Calculated properties

SrMg2Bi2O8 (space group R-3, no. 148) was studied in DFT-HSE06, where its theoretical density equals 6.178 g cm⁻³, its ⟨d_NN⟩ equals 2.075 angstrom, its a-axis length equals 5.285 angstrom, its c equals 22.74 angstrom and its mean Bi-site bond distance (CN = 4) equals 1.985 angstrom. Within DFT-HSE06, VAu3 (space group I4/mmm, no. 139) (remark: not the ground state) is found to have a N(E) within ~0.2 eV of E_F of 0.342 states/eV per atom, a spin polarization near E_F of 5.79 % and a maximum site-projected spin moment of 2.563 Bohr magnetons. Within HSE06+D3(BJ), C26H26Cl2N2S3 (space group P-1) is found to have a calculated energy band gap of 1.6 eV. WC2 (space group R-3m) was studied in HSE03, where its bulk modulus K equals 413 GPa. PbSnO3 (space group R-3, no. 148) (at the lattice parameters of CaSnO3) was studied in DFT-PBEsol, where its C11 equals 258.3 GPa, its C12 equals 172.1 GPa, its C13 equals 61.73 GPa, its C33 equals -11.38 GPa and its C44 equals 36.34 GPa. Within HSE06+D3(BJ), C10H8Br2Fe (space group P21, no. 4) (pressurized to 4 GPa) (remark: without LO-TO splitting) is found to have a highest phonon wavenumber at q = 0 (without LO–TO splitting) of 3322 cm^-1. Measurements on C10H8Br2Fe (P21) at ambient pressure find a highest zone-centre phonon of 3110 cm⁻¹ (powder, 295 K, FTIR in KBr pellet). MgCd4S4Te (space group I-4m2, no. 119) was studied in DFT-r2SCAN, where its cell volume per atom equals 27 Å3/atom. MnFe4Co2Pd (space group I4/mmm, no. 139) was studied in MACE-MPA-0 (machine-learned potential), where its cell volume per atom equals 12 Å3/atom. Ti4FeRh (space group P4/mmm) was studied in DFT-r2SCAN, where its N(E) within ~0.2 eV of E_F equals 0.750 states/eV per atom. Within BEEF-vdW, TiGeO4 (space group I-4) (remark: doubtful) is found to have a harmonic average of the effective mass of holes over crystal directions of 3.169 mₑ. Hf2TaCoSi4 (space group Pmm2, no. 25) was studied in PBEsol+DMFT, where its largest persistent d-electron local moment in the paramagnet equals 0.077 Bohr magnetons, its largest equal-time local magnetic moment of any d shell equals 1.331 Bohr magnetons and its quasiparticle mass enhancement factor m*/m_b equals 1.055. Within optB88-vdW, S2As2O9 (space group P21/c) (at 1.5 GPa) (remark: doubtful) is found to have a harmonic average of the effective mass of holes over crystal directions of 2.507 mₑ. Within DFT-PBEsol, In4NSb3 (space group I222) (at 8 GPa) (remark: doubtful: the k-mesh, or the interpolation on it, may be too coarse) is found to have a N(E) within ~0.2 eV of E_F of 0.457 states/eV per atom. Within mBEEF, C16H24B2P2 (space group P-1, no. 2) (remark: doubtful) is found to have a harmonic average of the effective mass of holes over crystal directions of 2.458 mₑ. IrN2 (space group P21/c, no. 14) was studied in MS1, where its effective mass of electrons equals 1.47 mₑ. CaVAsO6 (space group P312, no. 149) was studied in MGGAC, where its harmonic average of the effective mass of holes over crystal directions equals 4.129 mₑ. Within DFT-r2SCAN, ScHfNO2 (space group I212121, no. 24) ((001) biaxial strain, ε = +2%) is found to have a calculated lowest direct bandgap of 2.862 eV. Within DFT-HSE06, SrLu2HfO6 (space group R-3) is found to have a calculated energy band gap of 5.6 eV. CsSrP (space group P4/nmm) was studied in DFT-PBEsol, where its effective mass of electrons equals 0.25 mₑ. Within PET-OMat-S (machine-learned potential), FeCo2PdN (space group P4/mmm, no. 123) is found to have a Hill-averaged shear modulus G_H of 82.24 GPa, a Hill-averaged Young's modulus of 216.8 GPa, a C11 of 340.3 GPa, a C12 of 141.4 GPa, a C13 of 125.0 GPa and a C33 of 323.3 GPa. Pb4Sn3Se7 (space group R3m, no. 160) was studied in SevenNet-0 (machine-learned potential), where its ΔH_f equals -0.5 eV atom⁻¹. Within DFT-r2SCAN, Ca2PH (space group P4/nmm) is found to have a bulk modulus K of 55 GPa. HfZrTiSe6 (space group Cm) was studied in HSE06+D3, where its cell volume per atom equals 25 Å3/atom. Zn6Hg2S6TeSe (space group Imm2, no. 44) ((001) biaxial strain, ε = +1.6%) was studied in PET-OMat-S (machine-learned potential), where its cell volume per atom equals 24 Å3/atom.